Calculated properties

- SnSrTi2O6 [Fm-3m]: MACE-MPA-0+D3(BJ) (machine-learned potential) V/N 12.1 Å3/atom
- O2 Se2 V1 Y1 [P4̄m2], at a pressure of 1.5 GPa: DFT-PBE V/N 19.5 Å3/atom
- Al4 Ga1 P5 [Imm2], -0.5% strain applied along the [010] axis: DFT (LDA) hole conductivity effective mass (directional harmonic mean) 0.307 m_0
- Al3As2Sb [Imm2], +2% uniaxial strain along [010], other dimensions held: MACE-MPA-0 (machine-learned potential) lowest optical-branch frequency at the BZ center (negative for an imaginary mode) 79.34 1/cm
- Al1 As1 In1 P1 [Pmm2]: GW (G₀W₀@PBE) computed band gap E_g 1.70 eV
- C15 YIr₂, (001) in-plane biaxial strain of +0.5%: DFT-PBEsol volumetric mass density 14.88 g/cm³, average nearest-neighbor distance 2.798 Å, distance from iridium to the closest atom in its first coordination shell 2.649 Å, maximum distance from Ir to its first-shell neighbors 2.662 Å, lattice strain Δd/d_0 of the (001) planes -0.525 %
- O6 Sn1 Sr2 Ti1 [I4/m], -0.8% strain applied along the [100] axis: DFT-PBEsol unit-cell edge length c 8.038 Å, volumetric mass density 5.854 g/cm³, average nearest-neighbor distance 2.085 Å, distance from titanium to the closest atom in its first coordination shell 1.945 Å, maximum distance from Ti to its first-shell neighbors 1.961 Å, average strain perpendicular to the loading direction 0.205 %
- lanthanum copper oxytelluride [P4/nmm], strained +2.25% in shear between [110] and [001]: DFT-PBE hole conductivity effective mass (directional harmonic mean) 0.456 m_0, energy relative to the unstrained structure -0.032 meV atom⁻¹, τ_shear 0.160 GPa
- Al1 B1 N2 [Cm]: DFT (LDA) computed E_g (direct) 1.175 eV
- In1 N4 Y3 [R3̄m], -1.6% strain applied along the [0001] axis: DFT (LDA) V/N 13.5 Å3/atom
- Au1 Ge1 Sc1 [F4̄3m]: PET-OMat-S (machine-learned potential) V/N 20.7 Å3/atom; vs experimental value: Au1 Ge1 Sc1 (P63mc): volume = 18.34 Å³/atom (diffraction)
- Ag1 Fe1 [P4/mmm]: MACE-MPA-0 (machine-learned potential) C44 69.20 GPa
- As1 Ga2 P1 [R3m]: DFT-PBEsol V/N 21.4 Å3/atom
- rutile hafnium(IV) oxide: HSE06@PBE computed band gap E_g 5.73 eV; vs experimental value: HfO2 (phase not stated): band gap = 5.8 eV
- GeSi5 [Imm2], at 8 GPa: Tersoff (force field) lowest optical-branch frequency at the BZ center (negative for an imaginary mode) 166.9 1/cm
- Co7 Cu1 [P4/mmm], ε_biax = -1.5% in the (001) plane, all other strains zero: DFT-PBEsol net magnetization 1.39 μB/atom
- Cd1 Cs2 O6 S1 Se1 [R3m], at a pressure of 4.5 GPa: DFT-r2SCAN (remark: doubtful) hole conductivity effective mass (directional harmonic mean) 2.278 m_0
- HfZr2Ti2N5 [R-3m], -1% uniaxial strain along [0001]: PET-OMAD-S (machine-learned potential) energy relative to the unstrained structure 0.899 meV atom⁻¹, tension-positive uniaxial stress -2.583 GPa
- Al1 Cu4 Si1 [P6̄m2]: SevenNet-0 (machine-learned potential) lowest optical-branch frequency at the BZ center (negative for an imaginary mode) -41.33 1/cm
- As1 K1 Mg1 [P4/nmm], ε_biax = +3% in the (100) plane, all other strains zero: PET-OMAD-S (machine-learned potential) energy relative to the unstrained structure 8.971 meV atom⁻¹, half-trace of the in-plane stress tensor (compression negative) 1.655 GPa
- Mo3 N4 W1 [C2/m]: PET-OMAD-S (machine-learned potential) lowest optical-branch frequency at the BZ center (negative for an imaginary mode) -72.07 1/cm
- RbCrV2O7 [P2/c]: PBE+U cell length a 8.640 Å, b lattice parameter 4.958 Å, unit-cell edge length c 6.985 Å, lattice parameter β (conventional cell) 101.1 degrees
- Bi1 I1 O4 Sc2 [P4/mmm]: rev-vdW-DF2 electron effective mass m* 0.87 m_0
- Ga1 Zn3 [Immm]: DFT-PBEsol density of states within about 0.2 eV of the Fermi energy 0.289 states/eV per atom, ⟨v_F⟩ 12.96 10⁵ m/s